First-principles data

rhombohedral PdFe (R-3m, no. 166) / SCAN / net spin moment 1.65 μB/atom; vs measured: PdFe (alloy, Fm-3m): saturation moment per atom = 1.685 μB (magnetic induction)
rhombohedral TaV2MoO6 (R3, no. 146), +0.5% [0001] uniaxial strain / GGA-PBEsol / net spin moment 0.31 μB/atom
BaSr2Ru3O9 (P4/mmm) / GGA-PBE / net spin moment 0.34 μB/atom
orthorhombic NaAuCo2O3 (P212121, no. 19) / PBE+U / net spin moment 0.00 μB/atom
trigonal CoAgGa (P3m1, no. 156), ↑↓↑↓ spin stacking of (0001) planes / vdW-DF-cx / net spin moment 0.00 μB/atom
cubic tricobalt tetraoxide, +2.4% (111) biaxial strain / GGA-PBEsol / net spin moment 0.00 μB/atom
cubic CrGa2O4 (Fd-3m, no. 227) / revPBE (remark: not the ground state) / net spin moment 0.00 μB/atom
orthorhombic CaEuAl8 (Cmmm, no. 65) / GGA-PBE / net spin moment 0.69 μB/atom
orthorhombic PtFe2O4 (Imma, no. 74) / r²SCAN / net spin moment 0.01 μB/atom
cubic Ni3Bi4O6F6 (I-43m, no. 217) / PBE+U / net spin moment 0.10 μB/atom
Ca2RuTaO6 (I4/m) / GGA-PBE / net spin moment 0.10 μB/atom
ScVSe2Te2 (P-6m2), +2% biaxial strain in the (0001) plane, other dimensions held / PBE+D3(BJ) / net spin moment 0.15 μB/atom
cubic Mn3AlC (Pm-3m, no. 221) / revPBE / net spin moment 0.88 μB/atom; vs measured: saturation moment per atom = 0.756 μB
Fe2Co3Pt3 (P-4m2) / AM05 / net spin moment 1.49 μB/atom
TaMoN2Br2 (P-6m2), on the lattice of TaMoN2I2 / GGA-PBE / net spin moment 0.00 μB/atom
rhombohedral Ca3NiRhO6 (R-3c, no. 167) / PBE+U / net spin moment 0.09 μB/atom
tetragonal FeAu7 (I4/mmm, no. 139), -2% [110] uniaxial strain / GGA-PBEsol / net spin moment 0.00 μB/atom
trigonal Mg2FeClBr5 (P3m1, no. 156) / rVV10 / net spin moment 0.44 μB/atom
cubic Mn3CuZn4 (Im-3m, no. 229), -3% (111) biaxial strain / DFT-LDA / net spin moment 0.00 μB/atom
rhombohedral MnSnCl6 (R3, no. 146), ε_biax = +3% in the (0001) plane, all other strains zero / HSE / net spin moment 0.62 μB/atom
Fe7PtPd6 (P4/mmm) / GGA-PBEsol / net spin moment 1.65 μB/atom
hexagonal Ni3Co3Al2 (P-6m2, no. 187) / GGA-PBEsol / net spin moment 0.57 μB/atom
4H-BaSrMn2O6, +3% (0001) biaxial strain / GGA-PBEsol (remark: not the ground state) / net spin moment 0.60 μB/atom
tetragonal V2HfCN2 (I4/mmm, no. 139), at the lattice parameters of Zr2HfCN2 / SCAN / net spin moment 0.63 μB/atom
Ni8CN (P4/mmm) / GGA-PBE / net spin moment 0.16 μB/atom
hexagonal chromium monophosphide (CrP) (P63/mmc, no. 194) / GGA-PBE / net spin moment 1.38 μB/atom
tetragonal FeCu3 (P4/mmm, no. 123) / revPBE / net spin moment 0.00 μB/atom
Ba2FeNbO6 (P4/mmm), +3% biaxial strain in the (001) plane / GGA-PBEsol (remark: not the ground state) / net spin moment 0.40 μB/atom
hexagonal Mn2SbPb (P-6m2, no. 187) / GGA-PBEsol / net spin moment 1.61 μB/atom
goethite (HFeO2) (Pnma, no. 62), in the ferromagnetic phase / GGA-PBE / net spin moment 1.03 μB/atom
tetragonal KYCr2O6 (P4/mmm, no. 123) / GGA-PBE / net spin moment 0.40 μB/atom
tetragonal Co4Al3Fe (P4/mmm, no. 123), +1% (100) biaxial strain / PW91 / net spin moment 0.66 μB/atom